DFT results

At the DFT (PBE) level, Hf6Co8Ni8P7 [Fm-3m] shows a formation enthalpy of -0.75 eV atom⁻¹.

At the PBE+D3(BJ) level, In8Te2Se3S3 [P3m1] (-1.6% uniaxial strain along [1-100]) shows an E_strained − E_unstrained of 1.295 meV per atom and a uniaxial stress (tension positive) of -0.855 GPa.

According to DFT-LDA, InGaSe2 [R3m] (remark: without LO-TO splitting) has an ω_max(Γ) of 271 cm⁻¹.

At the DFT (PBE) level, WP [P-6m2] (biaxially strained by -3% in the (0001) plane) shows an average volume per atom of 14.0 A^3/atom. Experimentally, unstrained WP (Pnma) has a volume of 14.39 Å³/atom (diffraction).

At the DFT (PBEsol) level, rock-salt TiN (remark: without LO-TO splitting) shows an ω_max(Γ) of 541 cm⁻¹.

According to DFT (PBEsol), Y2TiSiO7 [Cm] (remark: doubtful) has an orientationally averaged effective hole mass (harmonic average) of 3.384 m_0.

At the DFT (PBEsol) level, Ba2YNbO6 [Fm-3m] (remark: doubtful) shows an electron effective mass m* of 0.65 m_0.

At the SevenNet-l3i5 (machine-learned potential) level, Ba2YAg3O6 [P4/mmm] shows a lowest zone-centre optic mode frequency (negative when imaginary) of -82.29 cm⁻¹.

At the PET-OMat-S (machine-learned potential) level, rhombohedral Al4C3 [R-3m] (biaxially strained by -1.6% in the (0001) plane) shows an average volume per atom of 11.3 A^3/atom. In experiments on unstrained Al4C3 (R-3m), the volume is 11.42 Å³/atom (diffraction).

According to DFT (PBE), NbTa2Ge2Si4 [C2] has a ρ_calc of 8.608 g/cm3, a mean distance to the closest neighbouring atom of 2.603 Å, a lattice parameter along the a axis of 4.876 Å, a cell parameter along the b axis of 8.446 Å, a cell length c of 6.674 Å and an interaxial angle β in the conventional cell of 90.06 °.

At the DFT (PBEsol) level, In2ScGa2AlN6 [Cm] shows an average volume per atom of 13.0 A^3/atom.

According to DFT (PBE), LiInTe2 [I-42d] (on the lattice of LiGaTe2) has an orientationally averaged effective hole mass (harmonic average) of 0.335 m_0.